DFT results

According to PBEsol+DMFT at 600 K with a fixed double counting, paramagnetic, Ni$_6$CuGa in P4/mmm (double counting: fixed, bands: pbesol, kelvin: 600) has an energy gap from paramagnetic DMFT of 0.0 eV, a correlation-induced mass enhancement calculated with DMFT of 1.78, a DMFT Sommerfeld coefficient C$_{el}$/T per formula unit of 58.3 mJ/(mol K²), a largest screened local moment along one axis from paramagnetic DMFT of 0.24 Bohr magnetons and a maximum root-mean-square z component of the instantaneous local moment in DMFT of 1.02 Bohr magnetons.
At the r²SCAN+rVV10 level, AgBi2SbO6 in P21/m shows a mean atomic volume of 14.5 Å³ per atom.
At the r2SCAN level, CoAuO$_2$ in R$\bar{3}$m shows a mean atomic volume of 10.9 Å³ per atom.
At the r2SCAN level, TaMn$_2$ Laves phase shows a mean atomic volume of 14.2 Å³ per atom. When it is measured, the volume is 13.26 Å³/atom (diffraction).
At the r2SCAN level, Co$_3$Cu$_5$ in P4/mmm (remark: the magnetic order is undecided) shows a maximum magnetic moment on an individual atom of 1.92 Bohr magnetons, a magnetization of 0.69 T, a magnitude of the spin polarization at the Fermi level of 37 % and an energy by which FM order is favored over the best competing order of 0.0 meV per magnetic atom.
According to r2SCAN, Ba3Al2Ir2O12 in Pn-3m has a mass per unit volume of 7.30 g/cm3, an energy relative to the most stable decomposition products of 160 meV atom⁻¹ and a cohesion energy of 5.36 eV per atom.
According to r2SCAN, the (1 1 0) facet of cubic Hf$_3$N$_4$ has a surface formation energy of 2.37 J m⁻².
According to r2SCAN, Co$_7$PtB in F$\bar{4}$3m has a calculated band gap E$_g$ of 0.00 eV.
At the PBEsol level, ThCo2Si2 in I4/mmm shows a maximum magnetic moment on an individual atom of 0.46 Bohr magnetons, a magnetization of 0.14 T, a magnitude of the spin polarization at the Fermi level of 34 % and an energy by which FM order is favored over the best competing order of 7 meV per magnetic atom.
At the r2SCAN level, Ti$_5$Cr$_4$ in P$\bar{3}$m1 shows a shear modulus G of 68 GPa and a Young's modulus E of 166 GPa.
At the HSE06 level, Cu$_3$BeO$_4$ in P4$_2$/mmc shows a mean atomic volume of 9.8 Å³ per atom.
At the r2SCAN level, BaRhF$_5$ in P2$_1$/c (without spin polarization) shows an E$_f$ of -2.90 eV per atom.